DFT results

Q: What does GGA-PBE give for alpha-elemental tin?
A: The VRH Poisson's ratio is 0.247, the H_V (empirical estimate) is 3.166 GPa, the polycrystalline longitudinal sound velocity is 3.435 km/s, the S-wave velocity of the polycrystalline material is 1.990 km/s and the elastic Debye temperature θ_D is 196.9 K.
As measured, it has a Debye temperature of 210 K (gray, calorimetric, low-temperature limit). As measured, Sn (I41/amd) has a Knoop hardness of 7.1 kgf/mm² (100 g load, mechanically polished), a longitudinal speed of sound of 3380 m/s (293 K) and a transverse speed of sound of 1670 m/s (298 K, rolled). As measured, Sn (tetragonal, I41/amd) has a Poisson's ratio of 0.33 (298 K).

Task: estimate the RPBE+D3 result for zinc-blende gallium bismide (space group F-43m).
Answer: K_0 38 GPa

Q: What does GGA-PBEsol give for O6 Pb2 Sn1 Zr1 (space group P4/mmm)?
A: The volume is 13.8 Å³/atom.

Task: estimate the GGA-PBE result for Hf1 O8 Ti2 W1 (space group P-4m2) ((110) plane strained biaxially by +3%).
Answer: volume 12.9 Å³/atom

Task: estimate the RPBE result for Ni3Ag2CuSn2 (space group Pm) (+1.5% biaxial strain in the (010) plane).
Answer: calculated band-gap energy 0.00 eV

Task: estimate the GGA-PBEsol result for Mo1 N3 W2 (space group Imm2) ((001) biaxial strain, ε_∥ = +2.4%, ε_⊥ = 0).
Answer: DOS within ~0.4 eV of E_F 0.566 states/eV per atom, E_strain 32.29 meV/atom and average in-plane normal stress (+ tensile, − compressive) 20.41 GPa

Q: What does GGA-PBE give for zinc telluride (space group F-43m) ((001) plane strained biaxially by +2%) (remark: without LO-TO splitting)?
A: The top zone-centre optical mode is 163 1/cm.
Experiment gives unstrained ZnTe (zinc blende, F-43m) a highest zone-centre phonon of 177 cm⁻¹ (single crystal, 300 K, off-resonance Raman).

Task: estimate the GGA-PBEsol result for O5 Sn1 W1 (space group Pmc21) (+2% axial strain in the [001] direction).
Answer: E_strain 0.582 meV/atom and uniaxial stress (tension positive) 0.604 GPa

Q: What does GGA-PBEsol give for Ba3 Sn2 (space group P43212) (+1% axial strain along [001] at fixed cross-section)?
A: The E_strain is 0.534 meV/atom and the uniaxial stress (tension positive) is 0.542 GPa.

Q: What does GGA-PBEsol give for zinc tin trioxide (space group R32) (at a pressure of 5 GPa)?
A: The volume change is -2.728 %.

Task: estimate the PET-OMAD-S (machine-learned potential) result for Li3PbGaTe4 (space group P-43m).
Answer: E_f -0.47 eV/atom

Q: What does AM05 give for Bi3 La4 Sb1 (space group Pm-3m)?
A: The K_0 is 52 GPa.

Task: estimate the LDA result for In3 N4 Y1 (space group R-3m) (at the lattice parameters of YSc3N4).
Answer: calculated band-gap energy 1.20 eV

Q: What does r²SCAN give for B1 Ni6 Si2 (space group P-62m)?
A: The E_f is -0.46 eV/atom.

Q: What does r²SCAN give for MnCuAl2 (space group P4/mmm)?
A: The DOS within ~0.2 eV of E_F is 0.383 states/eV per atom, the mean Fermi speed is 5.597 10⁵ m/s, the spin polarization around the Fermi energy is -15.31 % and the largest single-site spin moment (m_max) is 2.891 Bohr magnetons.

Task: estimate the r²SCAN result for Sn2PbSi (space group P21/m) (on the lattice of Sn2GeSi).
Answer: mean nearest-neighbor separation 2.820 Å and mean bond length between the Pb site and its 4 nearest neighbours 3.071 Å

Q: What does GGA-PBE give for Al1 Pb1 Pt3 Zn3 (space group Amm2)?
A: The DOS within ~0.2 eV of E_F is 0.287 states/eV per atom.

Task: estimate the GGA-PBE result for ordered W0.5Mo0.5O3 (space group P4/mmm) (at a pressure of 10 GPa).
Answer: volume 13.4 Å³/atom

Task: estimate the MACE-MPA-0 (machine-learned potential) result for In1 Se4 Ta1 (space group Cmmm) (remark: without LO-TO splitting).
Answer: top zone-centre optical mode 213 1/cm

Task: estimate the r²SCAN+D3(BJ) result for rock-salt silver monobromide.
Answer: volume 23.6 Å³/atom
Experiment gives it a volume of 24.04 Å³/atom (diffraction).

Q: What does PBE+D3(BJ) give for O2 Sn1 Zn1 (space group Pmm2) (at a pressure of 6 GPa)?
A: The calculated direct band gap is 0.901 eV.

Q: What does PET-MAD-S 1.6 (machine-learned potential) give for Al1 As2 Ga3 P2 (space group Cm)?
A: The E_f is -0.52 eV/atom.

Q: What does SevenNet-0 (machine-learned potential) give for Ba1 O6 Pb1 Zr2 (space group Pmm2) ((001) plane strained biaxially by +1.5%)?
A: The E_strain is 5.181 meV/atom and the average in-plane normal stress (+ tensile, − compressive) is 3.555 GPa.

Task: estimate the GGA-PBEsol result for ordered Ga0.75Al0.25P (space group R3m).
Answer: lattice parameter along the a axis 3.851 Å, cell parameter along the c axis 37.72 Å, density ρ 3.703 g cm⁻³, mean nearest-neighbor separation 2.356 Å, shortest P–X distance (X in the first shell) 2.353 Å and d_max from P to its first coordination shell 2.367 Å

Task: estimate the GGA-PBEsol result for Co2 Zr1 (space group Fd-3m).
Answer: DOS within ~0.2 eV of E_F 1.226 states/eV per atom

Task: estimate the GGA-PBE result for Ba1 Mg1 O7 Te2 (space group Ama2) (+1.5% axial strain in the [100] direction).
Answer: electron effective mass 1.16 mₑ

Task: estimate the PET-OMat-S (machine-learned potential) result for Pb1 S1 Se1 Sn1 (space group Pmm2).
Answer: E_f -0.48 eV/atom

Task: estimate the PBE+D3(BJ) result for C1 O2 Ti2 (space group I-4m2) (at the lattice parameters of Ge2CO2) (remark: doubtful).
Answer: static k value 17.1

Task: estimate the rev-vdW-DF2 result for h-boron nitride (space group P63/mmc) (+0.75% axial strain in the [0001] direction) (remark: doubtful).
Answer: direction-averaged hole mass m_h (harmonic mean) 1.141 mₑ

Q: What does r²SCAN give for Ge1 Hf1 In2 O7 (space group Cm) (remark: doubtful)?
A: The direction-averaged hole mass m_h (harmonic mean) is 2.215 mₑ.

Q: What does GGA-PBE give for TiIr2NbO8 (space group Cmmm) (at 8 GPa)?
A: The volume is 10.9 Å³/atom.

Task: estimate the GGA-PBEsol result for Ag3 As2 Ca3 P1 (space group P-6) ((0001) plane strained biaxially by +1.2%).
Answer: lattice parameter along the a axis 7.121 Å, cell parameter along the c axis 4.181 Å, density ρ 5.649 g cm⁻³, mean nearest-neighbor separation 2.775 Å, shortest Ca–X distance (X in the first shell) 2.950 Å and d_max from Ca to its first coordination shell 3.750 Å